When CaAl2S4 in I422 is calculated with DD-r2SCANH, the computed min. direct gap is 5.463 eV. Measurements on CaAl2S4 (Fddd) find a band gap of 4.63 eV (single crystal, 300 K, optical energy gap).
When MoCuNi2 in I4/mmm, #139 is calculated with DFT-PBEsol, the volume per atom is 11.8 Å³/atom.